When orthorhombic Tm₂Pr₃Ni₂Cd₄ in No. 55 is calculated with PBE, the mean atomic volume is 24.4 Å^3/atom.
When YTiO3 in R-3c is calculated with MACE-MPA-0 (machine-learned potential), the mean atomic volume is 11.8 Å^3/atom. In the lab, YTiO3 (Pnma) shows a volume of 11.47 Å³/atom (127 K, diffraction).
We ran PBE on monoclinic Al₂GeSiO₇ in No. 8 and found that its mean atomic volume is 10.8 Å^3/atom.
We ran PET-MAD-S 1.6 (machine-learned potential) on cubic Pb₂ZrSnO₆ in No. 225 (at 7.5 GPa) and found that its mean atomic volume is 13.4 Å^3/atom.
We ran LAK on rock-salt europium(II) oxide and found that its mean atomic volume is 16.8 Å^3/atom. As measured, it has a volume of 17.01 Å³/atom (diffraction).
When orthorhombic ScTaGa₂As₂ in No. 22 (+1.5% biaxial strain in the (100) plane) is calculated with SevenNet-l3i5 (machine-learned potential), the mean atomic volume is 18.2 Å^3/atom.
When monoclinic ordered Hf₀.₇₅Ti₀.₂₅O₂ in No. 10 (at 1.5 GPa) is calculated with PBE, the mean atomic volume is 12.2 Å^3/atom.
We ran PBEsol on Ga3AlAs4 in R3m and found that its mean atomic volume is 22.7 Å^3/atom.
We ran LDA on fcc elemental tin (+2.4% uniaxial strain along [111]) (remark: doubtful: the k-mesh, or the interpolation on it, may be too coarse) and found that its mean atomic volume is 26.0 Å^3/atom. As measured, unstrained Sn (I41/amd) has a volume of 27.06 Å³/atom (298 K, diffraction).
We ran PBE+D3 on monoclinic MgPbGe₂N₄ in No. 8 (at 5 GPa) and found that its mean atomic volume is 13.7 Å^3/atom.
We ran GFN1-xTB (tight binding) on WMo3S8 in P-6m2 (+1% biaxial strain in the (0001) plane) (remark: doubtful: it relaxed to a cell whose proportions differ from the given one's by over 8%) and found that its mean atomic volume is 17.9 Å^3/atom.
When tetragonal aluminium tantalate in No. 113 is calculated with PBEsol, the mean atomic volume is 10.6 Å^3/atom. Experiment gives AlTaO4 (C2/m) a volume of 11.73 Å³/atom (diffraction).
We ran GFN1-xTB (tight binding) on trigonal W₂MoReS₈ in No. 156 (remark: doubtful: it relaxed to a cell whose proportions differ from the given one's by over 8%) and found that its mean atomic volume is 17.3 Å^3/atom.
When hexagonal ZrScInC in No. 187 is calculated with PBEsol, the mean atomic volume is 18.0 Å^3/atom.
We ran PBE on tetragonal GdRuNiSi₂ in No. 119 (+1.5% uniaxial strain along [001]) and found that its mean atomic volume is 16.1 Å^3/atom.
We ran PBE on monoclinic tungstic oxide in No. 14 (-1.6% biaxial strain in the (001) plane) and found that its mean atomic volume is 13.4 Å^3/atom. Experiment gives unstrained WO3 (P21/c) a volume of 13.24 Å³/atom (diffraction).
When BeCl2 in P-3m1 (+1.6% uniaxial strain along [1-100]) is calculated with PET-OMAD-S+D3(BJ) (machine-learned potential), the mean atomic volume is 16.7 Å^3/atom. Experimentally, unstrained BeCl2 (Ibam) has a volume of 22.58 Å³/atom (diffraction).
When GaAlNP in P3m1 (+2% uniaxial strain along [0001]) is calculated with PET-OMat-S (machine-learned potential), the mean atomic volume is 15.6 Å^3/atom.
We ran WC on L12 Ag3Mg in Pm-3m and found that its mean atomic volume is 17.1 Å^3/atom. Experiment gives it a volume of 17.34 Å³/atom (diffraction).
We ran SevenNet-l3i5+D3(BJ) (machine-learned potential) on ferroelectric lithium metatantalate in No. 161 and found that its mean atomic volume is 10.6 Å^3/atom. As measured, it has a volume of 10.57 Å³/atom (293 K, diffraction).
When monoclinic scandium(III) oxide in No. 12 (-1.2% uniaxial strain along [001]) is calculated with r2SCAN, the mean atomic volume is 12.1 Å^3/atom. Measurements on unstrained Sc2O3 (Ia-3) find a volume of 11.89 Å³/atom (296 K, diffraction).
When orthorhombic BaPbZr₂O₆ in No. 25 (-1.5% biaxial strain in the (100) plane) is calculated with PBE, the mean atomic volume is 14.8 Å^3/atom.
We ran PBE on tetragonal LiLaRu₂O₆ in No. 123 (at 10 GPa) and found that its mean atomic volume is 11.5 Å^3/atom.
We ran GFN1-xTB (tight binding) on hexagonal ordered ZrS₁.₅Se₀.₅ in No. 187 (remark: doubtful: it relaxed to a cell whose proportions differ from the given one's by over 8%) and found that its mean atomic volume is 21.7 Å^3/atom.